According to PBE, a neutral missing Ge atom (VGe) (site 6 of 6) in ordered Si0.5Ge0.5 in P1 (in the silicon-rich limit, using a cell of 36 atoms) has a formation energy E_f of 3.00 eV.

According to PBE, a 2D sheet of germanium monosulfide has an IP of 5.02 eV.

At the r2SCAN level, Ga3As2P in I-4m2 shows a lattice constant a of 3.958 Å and a c of 16.76 Å.

According to HSE06, the (110) surface of rock-salt CaSe in Fm-3m (8.4 Å film) has an electron affinity χ of 2.18 eV. When CaSe (Fm-3m) is measured, the electron affinity is 2.32 eV (temperature dependence of conductivity and thermionic emission).

At the WC level, L10 iron platinum(110) surface in P4/mmm (slab thickness = 5.7 Å) shows a density of states within about 0.2 eV of the Fermi energy of 0.960 states/eV per atom and a maximum atom-resolved spin moment of 3.198 Bohr magnetons.

At the PBEsol level, WTiO4(100) surface in Pmma (slab thickness = 5.9 Å) shows a density of states within about 0.2 eV of the Fermi energy of 0.179 states/eV per atom.

According to PET-OMat-S (machine-learned potential), neutral Ag on the Pb site (AgPb) in Ag5Pb2O6 in P-31m (26-atom host supercell, chemical potentials taken from the elemental phases) has a formation energy E_f of 2.81 eV.

At the PBE0@PBE level, the (010) surface of In2GaAlAs3P in Cm (6.2 Å film) shows a calculated VBM–CBM gap of 1.63 eV.

According to PET-OMAD-S+D3(BJ) (machine-learned potential), a Sn dopant on an In site (SnIn) in ordered In0.25Ga0.75Se0.75S0.25 in P3m1 (site fraction 1/4) has an energy of substitution of 0.46 eV.

At the PET-MAD-S 1.6 (machine-learned potential) level, delafossite PtCoO2(11-20) surface (slab thickness = 8.4 Å) shows a γ_surf of 2.14 J m⁻².

At the PBEsol level, the (10-10) surface of HgCdS2 in P63mc (7.2 Å film) shows a γ_surf of 0.34 J m⁻².

At the TPSS level, a Ga dopant on an In site (GaIn) in Ni3InBi in P-6m2 (site fraction 1/6) (remark: doubtful: it includes the strain energy of another functional's geometry) shows an energy of substitution of -0.06 eV.

At the PBEsol level, FeCo2Ni2(100) surface in C2/m (slab thickness = 3.5 Å) shows a net magnetic moment μ of 1.58 μ_B/atom.

At the PBEsol level, YSc2InN4 in C2/m shows a lowest optical phonon frequency at Γ (imaginary shown as negative) of 117.1 cm⁻¹.

At the PET-OMat-S (machine-learned potential) level, GaBAl6N8 in F-43m shows a Voigt–Reuss–Hill shear modulus of 130.8 GPa, an E_VRH of 321.7 GPa, a maximum phonon frequency at Γ (simulation cell) of 762.6 cm⁻¹ and a mixing energy relative to GaAl3N4 and BAl3N4 in the P-43m structure of 39.93 meV per atom.

At the PBE0@PBE level, wurtzite gallium nitride shows a calculated smallest valence-to-conduction band gap at the same k-point of 3.854 eV. Measurements on GaN (P63mc) find a band gap of 3.39 eV (2H, direct).

According to PBE+D3, a sheet of 2H-SnS2 in P-3m1 (5 layers) has a calculated smallest valence-to-conduction band gap at the same k-point of 1.678 eV. When bulk SnS2 (CdI2 type (C6), P-3m1) is measured, the smallest direct gap is 2.88 eV (direct transition, optical absorption).

According to PBE, ordered Zr0.5Ti0.5Si(010) surface in P2_1/m (slab thickness = 5.5 Å) (remark: doubtful: it includes the strain energy of another functional's geometry) has a γ_surf of 1.82 J m⁻².

According to PBEsol, an Al dopant on a Si site (AlSi) in HfSiC2 in R3m (site fraction 1/7) has an energy of substitution of 0.84 eV.

According to r2SCAN, ordered W0.8Mo0.2(010) surface in Fmmm (slab thickness = 6.7 Å) (remark: doubtful: it includes the strain energy of another functional's geometry) has a γ_surf of 3.53 J m⁻².

According to PET-OMat-S (machine-learned potential), ordered Hf0.5Zr0.5SeTe in Pm (remark: doubtful: it includes the strain energy of another functional's geometry) has an E_form of -1.08 eV/atom.

According to PBE, ordered Cd0.75Zn0.25Te0.5Se0.5 in Cmm2 has a theoretical density of 5.424 g/cm^3, a nearest-neighbor distance averaged over all atoms of 2.636 Å, a lattice constant a of 8.886 Å, a unit cell dimension b of 8.944 Å, a c of 6.285 Å and a Se–neighbour distance averaged over the 4 closest atoms of 2.668 Å.

At the rVV10 level, Bi substituting for Mo in 2H-MoTe2 in P63/mmc (1 in 8) shows a lattice constant a of 3.647 Å, a c of 14.60 Å, an average nearest-neighbor distance at the 6-coordinate dopant site of 3.103 Å and a relative change in volume per atom of 5.282 %.

At the BLYP level, the (100) surface of HfTi2 in C2/m (7.3 Å film) shows a density of states within about 0.2 eV of the Fermi energy of 1.753 states/eV per atom.

According to r2SCAN, a 2D sheet of TaPtS3Se in Pm (1-layer-thick film) (remark: doubtful: it includes the strain energy of another functional's geometry) has an E_form of -0.69 eV/atom.

According to HSEsol, a (100) film of OsSb2 (about 9 Å thick, with As for the outermost Sb) has a calculated VBM–CBM gap of 0.00 eV.

According to r2SCAN, AlB3P2Sb2 in Cmm2 has a lattice constant a of 7.164 Å, a unit cell dimension b of 7.323 Å and a c of 5.197 Å.

At the r2SCAN+rVV10 level, molybdenum dioxide(001) surface in Fd-3m (slab thickness = 4.1 Å) shows a density of states within about 0.2 eV of the Fermi energy of 0.293 states/eV per atom.

At the PBE level, TiNbSi2(100) surface in Immm (slab thickness = 7.1 Å) shows a nearest-neighbor distance averaged over all atoms of 2.574 Å, a slab thickness between the outermost nuclei of 5.396 Å and a smallest interatomic separation of 2.535 Å.

According to r2SCAN, EuGaAl2As in P3m1 has a maximum atom-resolved spin moment of 6.787 Bohr magnetons.

At the HSEsol level, TiGeO4(100) surface in Pmn2_1 (slab thickness = 7.3 Å) shows a calculated VBM–CBM gap of 3.33 eV.

At the PBEsol level, a Si dopant on a Sb site (SiSb) in ordered In0.5Al0.5Sb in I-42d (site fraction 1/16) shows a calculated largest gap near EF of 0.574 eV and a calculated energy of the lowest unoccupied state relative to the highest occupied state of 0.000 eV.